Computed values

Compound; Space group; Case; Functional; Theoretical electronic band gap [eV]; lab value
silver mercury indium sulfide (AgHg₂InS₄); I4̄2m; -; r2SCANh; 0.84; -
strontium zinc fluoride (SrZn₂F₆); C2/m; +2.4% biaxial strain in the (001) plane; DD-r2SCANH; 10.55; -
cesium rubidium bromide (Cs₂RbBr₃); P3̄m1; -; sX-LDA; 4.79; -
NiAs-type titanium arsenide; -; +3% shear strain between [11-20] and [1-100]; rev-vdW-DF2; 0.00; -
titanium rhodium arsenide (TiRhAs); F4̄3m; -; mBEEF; 1.07; -
ScClI₂; Cm; -; vdW-DF3-opt2; 2.30; -
yttrium silver gold telluride (Y₄AgAu₃Te₂); Imm2; -; HSE06; 0.00; -
MgY2Al; Immm; -; AM05; 0.00; -
intermetallic CuAgIn; Cc; -; HSE06; 0.00; -
ZnH₄O₂Br₂; C2/m; -; r2SCAN; 4.00; -
In₂Ga₄N₃Sb₃; P3m1; -; HSE06; 0.00; -
beta-aluminium titanate; Cmcm; -; r2SCAN; 3.47; -
TaGeSi; Fdd2; -; HSE06; 0.00; TaGeSi (phase not stated): band gap 0 eV (metallic, no gap)
CrB-type YSi; Cmcm; -3% uniaxial strain along [010]; HSE06; 0.00; unstrained YSi (Cmcm): band gap 0 eV (metallic, no gap)
Hf₂ZrS₂Se₂Te₂; C2/m; -; HSE06+D3(BJ); 0.00; -
intermetallic HfGa₂; P6/mmm; -; rev-vdW-DF2; 0.00; -
Li3PSe3S; Cm; -; RS-DDH; 3.69; -
K₃GeSe₃; C2/m; -3.6% biaxial strain in the (010) plane; r2SCAN0; 3.78; -
o-hafnia; Pca2₁; -1.5% uniaxial strain along [001]; r2SCAN; 4.98; unstrained HfO2 (phase not stated): band gap 5.8 eV (approximate)
intermetallic Ir₂ZnGa; Fm3̄m; -; MS0; 0.00; -
intermetallic Ca₄AuZn; P4/mmm; -; HSE06; 0.00; -
intermetallic HfZrMn₄; F4̄3m; +1% uniaxial strain along [110]; HSE06; 0.00; -
In₄NP₂Sb; P4̄m2; -; HSE03; 0.00; -
Nb₂W₂CN₃; P3m1; -; HSE06; 0.00; -
Rb₂ZnF₄ (rubidium tetrafluorozincate); I4/mmm; on the lattice of Rb2CdF4; PBEsol; 4.10; -
Mg₂Pb₂SSe₃; P3m1; on the lattice of Mg2Hg2SSe3; r2SCAN; 0.77; -
potassium bismuth selenide (KBiSe₂); R3m; at 4.5 GPa; LDA; 1.02; KBiSe2 (R-3m): optical gap 1.09 eV (at room temperature, by diffuse reflectance, on a powder)
tungstenite (tungsten disulphide); P6₃/mmc; -1% biaxial strain in the (0001) plane; HSE06+D3(BJ); 1.60; unstrained WS2 (2H, P63/mmc): band gap 1.35 eV (bulk)
ZrAgGa2; P4/mmm; +3% biaxial strain in the (001) plane, other dimensions held; sX-LDA; 0.00; -
ceria (CeO2); Fm-3m; -0.75% uniaxial strain along [001]; HSE06; 3.51; unstrained CeO2 (Fm-3m): band gap 3.15 eV
ScGe₂TaO₆; Amm2; -; RS-DDH; 4.44; -
hafnium tantalum tungsten carbide (HfTa₂W₃C₆); P4mm; -; LDA; 0.00; -